DFT results

crystal & space group & system & method & result & expt. \\
\hline
Cs2NaVI6 & P-3m1 & +1.5% shear strain between [1-100] and [0001] & MS0 & spin polarization near the Fermi level 99.97 %; highest spin magnetic moment among all atomic sites 2.016 μ_B & - \\
AsSb2Te4 & R-3m, No. 166 & - & r2SCAN+rVV10 & cell volume per atom 30.3 Å3/atom & - \\
Zr3Co2Cu3 & P-62m, No. 189 & - & hybrid DFT (HSE06) & near-Fermi-level density of states (DOS, window half-width ≈ 0.2 eV) 0.541 states/eV per atom & - \\
Ru2Ge3 & R-3c, No. 167 & ε_biax = -0.5% in the (10-10) plane & DFT-PBEsol & cell volume per atom 16.6 Å3/atom & unstrained Ru2Ge3 (Pbcn): volume 14.68 Å³/atom (diffraction) \\
HfPt6Ag & Cmmm & P4/mmm order & DFT-PBEsol & cell volume per atom 15.5 Å3/atom & - \\
Al5CuSe6S2 & R3m, No. 160 & - & PET-MAD-S 1.6 (machine-learned potential) & lowest zone-center optical phonon frequency (negative if imaginary) 88.62 cm-1 & - \\
Hg2Be2S3Te & Cm, No. 8 & - & DFT-PBEsol & calculated minimum direct band gap 0.615 eV & - \\
CuAuSn6 & R-3, No. 148 & - & DFT-PBEsol & formation energy -0.04 eV per atom & - \\